First-principles data

Q: What does r2SCAN give for NaZn2BO3F2 (R-3c) (at 5 GPa)?
A: The enthalpy with the R32 phase taken as zero is 0.040 meV/atom.

Q: What does PBEsol give for Si₅GeN₈ (Cc, No. 9) (uniaxial strain ∥ [100]: -2.4%)?
A: The volume is 10.7 Å³/atom.

Task: estimate the MACE-MPA-0 (machine-learned potential) result for Zn₈S₄Se₃Te (P3m1, No. 156).
Answer: Voigt–Reuss–Hill shear modulus 25.90 GPa, aggregate Young's modulus Y (VRH) 67.70 GPa, elastic modulus C11 94.60 GPa, elastic modulus C12 44.14 GPa, elastic modulus C13 33.82 GPa and elastic modulus C33 114.6 GPa

Q: What does SevenNet-0 (machine-learned potential) give for L21 Ni₂MnIn?
A: The volume is 13.9 Å³/atom.
In experiments on Ni2MnIn (Fm-3m), the volume is 13.96 Å³/atom (diffraction).

Task: estimate the GFN1-xTB (tight binding) result for WTi₂VS₈ (Cmm2, No. 35) ((001)-plane biaxial strain: +2.4%) (remark: doubtful: it relaxed to a cell whose proportions differ from the given one's by over 8%).
Answer: calculated Eg 0.00 eV

Q: What does PBEsol give for cubic silicon diphosphide?
A: The N(E) within ~0.4 eV of EF is 0.128 states/eV per atom.

Q: What does SevenNet-0 (machine-learned potential) give for HfW₃N₄ (Cmmm, No. 65)?
A: The E_f is -0.44 eV per atom.

Task: estimate the PBEsol result for NiO (nickel(II) oxide) (P6₃/mmc, No. 194).
Answer: N(E) within ~0.2 eV of EF 1.034 states/eV per atom, average Fermi velocity 3.054 10⁵ m/s, spin polarization near the Fermi level -16.66 % and largest atomic spin magnetic moment 0.271 μB
In experiments on NiO (NaCl type), the ordered moment is 1.8 μB (for Ni, low temperature, neutron diffraction).

Q: What does r2SCAN give for GeC₇ (P-43m, No. 215) ((001)-plane biaxial strain: +0.5%)?
A: The electron band mass is 0.41 m_e.

Q: What does PBEsol give for In₄PAs₂Sb (Cm, No. 8)?
A: The lowest q = 0 optical phonon frequency ν_opt (minus sign if imaginary) is 35.21 cm⁻¹.

Task: estimate the LAK result for Cs₂CdPbBr₆ (Fm-3m, No. 225) ((001)-plane biaxial strain: +2%).
Answer: electron band mass 0.30 m_e

Task: estimate the AM05+U result for sulvanite-type copper niobium sulfide.
Answer: lowest q = 0 optical phonon frequency ν_opt (minus sign if imaginary) 93.09 cm⁻¹